Simulation summary

ordered Zr₀.₅Ti₀.₅O₂ (P4̄2₁m, No. 113) (uniaxial [001] strain of +1%) was studied in LDA (remark: doubtful), where its electron effective mass equals 1.14 electron masses.
Zn₂GaPN₄ (I4̄, No. 82) was studied in RPA@r²SCAN (remark: doubtful: it includes the strain energy of another functional's geometry), where its formation energy equals -0.5 eV per atom.
Within HSE06, LaMnNP (P4/nmm, No. 129) (spin-unpolarized) is found to have a density of states within about 0.4 eV of the Fermi level of 0.388 states/eV per atom and an energy relative to the ferromagnetic start of 839.5 meV per Mn atom.
Lu₂SSe₂ (C2, No. 5) was studied in PBEsol (remark: doubtful: it relaxed to a cell whose proportions differ from the given one's by over 8%), where its electron effective mass equals 0.34 electron masses.
Within rVV10, C₁₈H₁₆N₂O₄ (P1̄, No. 2) (under an applied pressure of 4.5 GPa) (remark: doubtful: two programs disagree under rVV10) is found to have an electron effective mass of 2.43 electron masses.
NbRuCoGa (F4̄3m, No. 216) was studied in PET-OMat-S (machine-learned potential), where its longitudinal speed of sound in a polycrystal equals 5.467 km/s, its transverse speed of sound in a polycrystal equals 2.550 km/s and its elastic Debye temperature equals 352.4 K.
Within PBEsol, Ta₂TiWCo₈ (P4̄m2, No. 115) (under an applied pressure of 6 GPa) is found to have a reflectance at 589 nm of 63.63 %, a refractive index at 589 nm of 2.698, an extinction coefficient at 589 nm of 4.000, a refractive index at 193 nm of 1.266 and an extinction coefficient at 193 nm of 2.518.
Within LAK, Rb₃OsS₄ (I4/mmm, No. 139) (remark: doubtful: it includes the strain energy of another functional's geometry) is found to have a formation energy of -0.8 eV per atom.
Si₇Ge₂Sn₅ (R3m, No. 160) was studied in HSE06, where its calculated band gap equals 0.4 eV.
Ta₄Fe₂NiPdSn₄ (I4̄, No. 82) was studied in PBEsol (remark: without LO-TO splitting), where its highest zone-center phonon equals 293 cm⁻¹.
La₂Si₂O₇ (C2/m, No. 12) (under an applied pressure of 10 GPa) was studied in G0W0+BSE (remark: doubtful), where its binding energy of the lowest direct exciton equals 0.821 eV.
SrMnCl₄ (P2/m, No. 10) was studied in HSE06, where its calculated band gap equals 4.9 eV.
Within GW (G0W0@r²SCAN), ZnAl₄As₄S (R3m, No. 160) (-2.4% (0001) biaxial strain) is found to have a calculated smallest direct gap of 2.474 eV.
HfNbS₃Te (P3m1, No. 156) (uniaxial [11̄00] strain of +1.5%) was studied in LDA, where its density of states within about 0.2 eV of the Fermi level equals 0.563 states/eV per atom.
Within HSE06, ordered Ca₃Sn₀.₅Si₀.₅O (P4/mmm, No. 123) is found to have a calculated smallest direct gap of 0.425 eV.
trirutile Ta₂VO₆ (+1% (001) biaxial strain) was studied in HSE06 (remark: not the ground state), where its onset of strong absorption (10 per μm) equals 1.670 eV, its reflectance at 589 nm equals 26.03 %, its refractive index at 589 nm equals 2.659, its extinction coefficient at 589 nm equals 0.995, its refractive index at 193 nm equals 2.385 and its extinction coefficient at 193 nm equals 1.171.
Within SevenNet-0 (machine-learned potential), Ta₂Ru₄NiRh (P4/mmm, No. 123) is found to have a volume of 15 Å³ per atom.
ordered RuAsTe₀.₅Se₀.₅ (P1̄, No. 2) (under an applied pressure of 2 GPa) was studied in r²SCAN, where its volume equals 19 Å³ per atom.
TaCo₂Al₅ (I4/mmm, No. 139) was studied in HISS+SOC, where its elastic constant C33 equals 302.3 GPa, its elastic constant C44 equals 129.7 GPa, its Poisson's ratio (Hill average) equals 0.192, its longitudinal speed of sound in a polycrystal equals 7.113 km/s, its transverse speed of sound in a polycrystal equals 4.391 km/s and its elastic Debye temperature equals 609.2 K.
LiLa₂AgO₂S₂ (P4̄m2, No. 115) was studied in vdW-DF-C09, where its formation energy equals -2.5 eV per atom.
Within PET-OMat-S (machine-learned potential), KMoOsO₆ (P312, No. 149) is found to have a bulk modulus of 48 GPa.
Within SevenNet-0 (machine-learned potential), TiCuPtAl (F4̄3m, No. 216) (remark: doubtful: it relaxed to a cell whose proportions differ from the given one's by over 8%) is found to have a lowest optical phonon at the zone centre (negative if imaginary) of 68.77 cm⁻¹.
Within HSE06, β-Lu₂Si₂O₇ (under an applied pressure of 3 GPa) is found to have a lattice constant a of 6.735 Å, a lattice constant b of 8.796 Å, a lattice constant c of 4.700 Å, a density of 6.316 g/cm³ and a mean distance to the nearest neighbour of 1.724 Å. Experiment gives Lu2Si2O7 (C2/m) a = 6.762, b = 8.835, c = 4.711 Å (293 K, X-ray diffraction, on the paper's own axes). Experiment gives Lu2Si2O7 (thortveitite type, monoclinic, C2/m) at ambient pressure a density of 6.23 g/cm³.
Within HSE06+D3, C₁₀H₁₂As₂O₄ (P1̄, No. 2) is found to have a calculated band gap of 5.0 eV.
NaNbO₃ (Pm3̄m, No. 221) was studied in WC (remark: without LO-TO splitting), where its highest zone-center phonon equals 534 cm⁻¹.
YAg2Al2 (I4/mmm) was studied in revTPSS, where its density of states within about 0.2 eV of the Fermi level equals 0.517 states/eV per atom.
AlB6P7 (R3) was studied in PBEsol, where its hole mass (harmonic mean over directions) equals 0.300 m_e.
HfVBr6 (P-31m) (spins up-up-down) was studied in r²SCAN+D3(BJ), where its calculated band gap equals 1.2 eV.
Within r²SCAN+D3(BJ), PtNb₂S₆ (P1̄, No. 2) (C2/m configuration) is found to have a volume of 19 Å³ per atom.
FeB₂ (R3̄m, No. 166) was studied in r²SCAN, where its volume equals 7 Å³ per atom. When FeB2 (P6/mmm) is measured, the volume is 8.12 Å³/atom (diffraction).
Within GAM, CsMg3ZnPAs2 (Pmm2) is found to have a formation energy of -0.1 eV per atom.
Within DD-RSH-CAM, HfGa2F8 (C2/m) is found to have a calculated band gap of 7.7 eV.